DFT results

Experimentally, Ca4LaO(BO3)3 (Cm) has a volume of 13.01 Å³/atom (diffraction). Calculations on Ca$_4$LaO(BO$_3$)$_3$ in Cm, #8 with rev-vdW-DF2 yield an average volume per atom of 13 Å³ per atom.
Experiment gives AgCd2GaS4 (Pmn21) a volume of 23.30 Å³/atom (293 K, diffraction). With DFT-PBEsol, we obtain for AgCd2GaS4 in Pmn21 an average volume per atom of 23 Å³ per atom.
With PET-OMATPES (a learned potential that was trained on r2SCAN), at its own relaxed structure and not DFT's, we obtain for MnNi in P4/mmm, #123 (remark: in space group Pm-3m) a ΔE$_f$ of -0.4 eV atom⁻¹.
In the lab, TiOBr (Pmmn) shows a volume of 18.77 Å³/atom (diffraction). Calculations on TiOBr in Pmmn, #59 with r2SCAN+rVV10 yield an average volume per atom of 19 Å³ per atom.
Experiment gives CrO2 (P42/mnm) a formation enthalpy of -599 kJ/mol (298 K, thermochemical tables). With DFT-PBEsol, we obtain for rutile-type CrO$_2$ a ΔE$_f$ of -2.0 eV atom⁻¹.
Calculations on erlichmanite (OsS$_2$) (with r2SCAN cell and atomic positions) with DD-r2SCANH yield a calculated E$_g$ (direct) of 0.87 eV.
With B3LYP, we obtain for Ca$_4$GdO(BO$_3$)$_3$ in Cm, #8 a rigidity modulus μ of the isotropic aggregate of 45.8 GPa, a Young's modulus (isotropic average) of 119 GPa, an isotropic transverse contraction ratio of 0.302, an elastic stiffness coefficient c$_{11}$ of 169 GPa, an elastic stiffness coefficient c$_{12}$ of 62.6 GPa and an elastic stiffness coefficient c$_{13}$ of 75.2 GPa.
With HSEsol, we obtain for Nb2AlC MAX phase in P63/mmc an average volume per atom of 14 Å³ per atom.
Experiment gives Li2Pd3B (P4332) a volume of 12.83 Å³/atom (diffraction). With HSEsol, we obtain for Li$_2$Pd$_3$B in P4$_3$32, #212 an average volume per atom of 13 Å³ per atom.
In experiments on ZrS3 (P21/m), the band gap is 1.91 eV. Calculations on ZrS$_3$ in P2$_1$/m, #11 with DFT (LDA) yield a calculated E$_g$ of 0.8 eV.
Calculations on NaCl-type YbSe with AM05 yield an elastic stiffness coefficient c$_{33}$ of 154 GPa, an elastic stiffness coefficient c$_{44}$ of 30.7 GPa and an elastic stiffness coefficient c$_{66}$ of 30.7 GPa.
With vdW-DF2, we obtain for jadarite NaLiHSiB$_3$O$_8$ a rigidity modulus μ of the isotropic aggregate of 36.7 GPa, a Young's modulus (isotropic average) of 91.4 GPa, an isotropic transverse contraction ratio of 0.244, an elastic stiffness coefficient c$_{11}$ of 128 GPa, an elastic stiffness coefficient c$_{12}$ of 30.7 GPa and an elastic stiffness coefficient c$_{13}$ of 17.2 GPa.
Measurements on Tl2Hg3Te4 (C2/c) find a volume of 31.42 Å³/atom (293 K, diffraction). Calculations on Tl2Hg3Te4 in C2/c with DFT-PBEsol yield an average volume per atom of 31 Å³ per atom.
In experiments on Ca2CuO3 (Immm), the Debye temperature is 521 K (single crystal, calorimetric, heat capacity). Calculations on Ca$_2$CuO$_3$ in Immm, #71 with vdW-DF3-opt2 yield a longitudinal velocity of sound of 7.02 km s⁻¹, a transverse sound speed c$_T$ of 3.98 km s⁻¹ and a Debye temperature T$_D$ of 558 K.
Experimentally, RbCl (Fm-3m) has a highest zone-centre phonon of 118 cm⁻¹ (film, far-infrared transmission). With rVV10, we obtain for rock-salt RbCl in Fm-3m (remark: without LO-TO splitting) a highest-frequency Γ mode without LO–TO splitting of 128 cm⁻¹.
Experimentally, BaCrO4 (Pnma) has a volume of 15.38 Å³/atom (diffraction). With vdW-DF2, we obtain for BaCrO$_4$ in Pnma, #62 an average volume per atom of 17 Å³ per atom.
With vdW-DF3-opt2, we obtain for CsSnI3 in Pnma (remark: it relaxed far from the starting structure) a calculated E$_g$ of 0.8 eV.
When CsI (Pm-3m) is measured, the volume is 47.62 Å³/atom (diffraction). Calculations on CsCl-type CsI with DFT (LDA) yield an average volume per atom of 43 Å³ per atom.
As measured, SrCd2Sb2 (P-3m1) has a = 4.709, c = 7.822 Å (diffraction). Calculations on SrCd$_2$Sb$_2$ in P$\bar{3}$m1, #164 with HSE06+D3 yield a lattice constant a of 4.660 angstrom and a length of lattice vector c of 7.656 angstrom.
Experiment gives MnF2 (P42/mnm) an ordered moment of 5 μB (rutile, for Mn). With r2SCAN+D3, we obtain for rutile MnF$_2$ (remark: D3 may have made this false) a Mn spin magnetic moment m$_s$ of 4.21 μ_B.
When TiB (Pnma) is measured, a = 6.12, b = 3.06, c = 4.56 Å (diffraction, on the paper's own axes). Calculations on FeB-type TiB with BLYP yield a lattice constant a of 6.180 angstrom, a cell length b of 3.069 angstrom and a length of lattice vector c of 4.617 angstrom.
As measured, TiTe2 (P-3m1) has a volume of 26.76 Å³/atom (diffraction). With r2SCAN+rVV10, we obtain for 1T-TiTe$_2$ in P$\bar{3}$m1, #164 an average volume per atom of 27 Å³ per atom.
Experimentally, P4O10 (R3c) has a formation enthalpy of -2.209 eV/atom (hexagonal (H form), 298 K). With DFT-PBEsol, we obtain for hexagonal P4O10 in R3c a ΔE$_f$ of -2.0 eV atom⁻¹.
Experiment gives TiSe2 (P-3m1) a C11 of 120 GPa (trigonal, single crystal, inelastic neutron scattering) and a C12 of 42 GPa (trigonal, single crystal, inelastic neutron scattering). With r2SCAN+rVV10, we obtain for 1T-TiSe$_2$ in P$\bar{3}$m1, #164 a rigidity modulus μ of the isotropic aggregate of 25.2 GPa, a Young's modulus (isotropic average) of 61.6 GPa, an isotropic transverse contraction ratio of 0.222, an elastic stiffness coefficient c$_{11}$ of 120 GPa, an elastic stiffness coefficient c$_{12}$ of 27.0 GPa and an elastic stiffness coefficient c$_{13}$ of 12.8 GPa.
With DFT (LDA), we obtain for magnesite (MgCO3) in R-3c an optical dielectric constant of 2.85.
Calculations on wurtz-kesterite Li$_2$ZnSnSe$_4$ with revPBE+D3 yield a ΔE$_f$ of -0.8 eV atom⁻¹.
Experiment gives Na2ZnGe2S6 (Cc) a band gap of 3.25 eV. With vdW-DF3-opt2, we obtain for Na$_2$ZnGe$_2$S$_6$ in Cc, #9 a calculated E$_g$ of 2.1 eV.
With PBE0, we obtain for Fe3Al2Si3O12 in Ia-3d a calculated E$_g$ (direct) of 4.70 eV.
Calculations on LaAl in Cmcm, #63 with HSE06+D3 yield an average volume per atom of 25 Å³ per atom.
Experimentally, NbS2Cl2 (C2/m) has a volume of 21.75 Å³/atom (diffraction). With optB88-vdW, we obtain for NbS$_2$Cl$_2$ in C2/m, #12 an average volume per atom of 22 Å³ per atom.
Experimentally, ZrW2O8 (P213) has a band gap of 4.0 eV. Calculations on ZrW$_2$O$_8$ in P2$_1$3, #198 (with r2SCAN cell and atomic positions) with G₀W₀@PBE yield a calculated E$_g$ (direct) of 5.85 eV.
Calculations on lawsonite (CaAl$_2$Si$_2$O$_7$(OH)$_2$·H$_2$O) in Cmcm, #63 with DFT-PBEsol yield a calculated E$_g$ of 5.2 eV.